Simulation summary

Calculations on MgMn6Ge6 (P6/mmm) with r2SCAN yield an E_form of -0.13 eV atom⁻¹.
With r2SCAN, we obtain for Ba2PbSbO6 (R-3) an E_form of -2.17 eV atom⁻¹.
With HSE06, we obtain for Li2ZnTiO4 (P4/nmm) a computed lowest direct bandgap of 3.96 eV.
Calculations on SrPt3B (Fd-3m) (ISPIN = 1) with r2SCAN yield an E_form of -0.41 eV atom⁻¹.
With r2SCAN+U, we obtain for Mn3Br5 (Pm) an E_form of -1.10 eV atom⁻¹.
With HSE06, we obtain for Ti2N2S (P-3m1) a computed band-gap energy of 0.29 eV.
With PBEsol+DMFT at 600 K, we obtain for Ca2CrSbO6 (P21/m) a proportion of states on the magnetic ions at the poorer edge of the DMFT band gap, defined as 0 if the gap is absent or set by a broad band of 45 % and a DMFT average long-lived local moment per Cr atom of 2.9 μB.
Calculations on RbBaBr3 (Pnma) with HSE06 yield a computed lowest direct bandgap of 5.64 eV.
With r2SCAN+D3, we obtain for AsCl5 (R3m) an average volume per atom of 30.3 Å³ per atom.
Calculations on CeGaI (P-3m1) with r2SCAN+rVV10 yield a density of 5.94 g/cm^3 and a decomposition energy (negative if stable) of -55 meV atom⁻¹.
Calculations on KAgFeSe2 (Cccm) with r2SCAN yield an average volume per atom of 24.4 Å³ per atom.
Calculations on Tl5BiO4 (P1) (no spin) with r2SCAN yield a density of 8.86 g/cm^3 and an E_coh of 3.18 eV atom⁻¹.
With PBE, we obtain for FeSc(BO3)2 (R-3) an average volume per atom of 9.8 Å³ per atom.
Calculations on NaPb2IO6 (Fm-3m) with r2SCAN yield a clamped-ion permittivity ε∞ computed with the r2SCAN functional of 4.77.
Calculations on Sc2CO (R-3m) with HSE06 yield a computed band-gap energy of 0.35 eV.
With HSE06, we obtain for Li3Zr6Cl11 (P-3m1) a computed lowest direct bandgap of 1.08 eV.
With DD-r2SCANH with spin-orbit coupling, we obtain for Ba2CdO3 (Cmcm) an energy by which the lowest direct gap exceeds the band gap with the DD-r2SCANH functional of 0.02 eV.
With r2SCAN+U, we obtain for SrCoFeO4 (Cc) a density of 4.32 g/cm^3 and a decomposition energy (negative if stable) of 80 meV atom⁻¹.
Calculations on LaYCl3 (C2/m) with HSEsol yield a computed lowest direct bandgap of 1.07 eV, a density of 3.97 g/cm^3 and a decomposition energy (negative if stable) of 36 meV atom⁻¹.
With r2SCAN+U, we obtain for NaCuNiF6 (P21) a site magnetic moment (max.) of 1.54 μB, a μ0M of 0.00 T, a Fermi-level spin polarization magnitude of 100 % and an energy by which FM order is favored over the best competing order of -65 meV per magnetic atom.
With r2SCAN+rVV10, we obtain for Tl2TeBr6 (P4/mnc) an average volume per atom of 32.4 Å³ per atom. When it is measured, the volume is 33.10 Å³/atom (diffraction).
Calculations on CoThI6 (R3) (bands: r2scan) with constrained RPA (on r2SCAN's bands without spin) yield a Hubbard parameter U of the frontier d bands in the constrained random-phase approximation of 3.0 eV, an intra-atomic exchange parameter J_cRPA for the frontier d states of 0.44 eV, a U_cRPA/W for the frontier d states of 2.05 and an energy needed to transfer an electron from one ion to another, normalized by its orbitals' broadening from hopping of 8.79.
Calculations on NaTiO(AsO4) (P21/c) with r2SCAN yield an E_form of -2.32 eV atom⁻¹.
Calculations on CsReBr2Cl2 (C2/c) with r2SCAN+rVV10 yield a maximum altermagnetic splitting ΔE_max of 0.16 eV, an average altermagnetic spin splitting of 0.037 eV and an E(lowest non-altermagnetic order) − E(lowest altermagnetic order) of 1.6 meV per magnetic atom.